Computed values

Within DFT-LDA, β-GaS (P63/mmc) is found to have a volume of 21 Å³ per atom. Experimentally, GaS (P63/mmc) has a volume of 21.57 Å³/atom (diffraction).
Fe (Fm-3m) was studied in DFT (PBEsol) (remark: doubtful), where its volume equals 10 Å³ per atom. Experimentally, Fe (Im-3m) has a volume of 11.73 Å³/atom (diffraction).